Calculated properties

r2SCAN+D4 predicts that cubic Al3BN4 (space group P-43m, #215) (+1% biaxial strain in (110), no Poisson relaxation) has a theoretical E_g of 3.88 eV. HSE06+D3(BJ) predicts that AlGaSnI6 (space group R3) (+1% uniaxial strain along [1-100], other dimensions held) has a theoretical E_g of 2.76 eV. DFT-PBEsol predicts that MgCuZn (space group Imma) has a theoretical E_g of 0.00 eV. Experiment gives PbO2 (P42/mnm) an optical gap of 1.7 eV (β). DFT-HSE06 predicts that β-PbO2 has a theoretical E_g of 0.36 eV. Experiment gives unstrained VC0.5 (alloy, orthorhombic, Pbcn) a band gap of 0 eV (a metal, no gap). DFT (LDA) gives CV2 (space group P-3m1) (-2.4% uniaxial strain along [11-20]) a theoretical E_g of 0.00 eV. DD-RSH-CAM predicts that monoclinic barium lead oxide BaPb2O3 (space group C2/c, #15) has a theoretical E_g of 3.17 eV. rev-vdW-DF2 gives rhombohedral LaYBi2 intermetallic (space group R-3m, #166) (+0.5% biaxial strain parallel to (10-10)) a theoretical E_g of 0.00 eV. As measured, InP (P63mc) has a band gap of 1.42 eV (nanostructure, 300 K, photoluminescence). DFT-HSE06 predicts that wurtzite InP (space group P63mc, #186) (-1.6% biaxial strain parallel to (11-20)) has a theoretical E_g of 1.54 eV. DFT-HSE06 gives tetragonal GeSi2 (space group I41/amd, #141) (ε_[100] = -2%, uniaxial) a theoretical E_g of 0.91 eV. DFT-HSE06 predicts that trigonal lanthanum scandium oxide La4Sc2O9 (space group P3m1, #156) (lattice parameters set to La4Y2O9 values) has a theoretical E_g of 4.57 eV. r2SCAN+SOC predicts that AgBi3S6 (space group P-1) has a theoretical E_g of 0.00 eV. DFT-r2SCAN gives monoclinic AgAu2 intermetallic (space group C2/m, #12) a theoretical E_g of 0.00 eV. r2SCANh predicts that tetragonal ordered CdSe0.5Te0.5 (space group I-42d, #122) has a theoretical E_g of 1.53 eV. SCAN+rVV10 gives hexagonal niobium tantalum ruthenium carbide NbTaRuC (space group P-6m2, #187) a theoretical E_g of 0.00 eV. PBE0 gives Cu2CdGeTe4 (space group I-42m) a theoretical E_g of 1.27 eV. DFT-PBEsol gives InGa3Sb2As2 (space group P3m1) a theoretical E_g of 0.00 eV. PBEsol+SOC gives cubic titanium rhodium arsenide TiRhAs (space group F-43m, #216) a theoretical E_g of 0.75 eV. DFT-HSE06 gives Y2LuAlO6 (space group R-3) a theoretical E_g of 5.85 eV. HSEsol gives cubic AgSn2 intermetallic (space group Fm-3m, #225) a theoretical E_g of 0.00 eV. DFT-r2SCAN predicts that rhombohedral ruthenium palladium oxide RuPdO2 (space group R-3m, #166) has a theoretical E_g of 0.00 eV. HISS+SOC predicts that orthorhombic Sn8SSe6Te (space group Cmmm, #65) (lattice parameters set to Pb8SSe6Te values) has a theoretical E_g of 0.00 eV. DD-r2SCANH predicts that tetragonal strontium lead chloride SrPbCl4 (space group P4/mmm, #123) has a theoretical E_g of 5.52 eV. rVV10 predicts that trigonal TaWS3Te (space group P3m1, #156) has a theoretical E_g of 0.00 eV. DD-RSH-CAM predicts that tetragonal ordered Ga0.5Al0.5N (space group P4/nmm, #129) (at 8 GPa) has a theoretical E_g of 4.30 eV.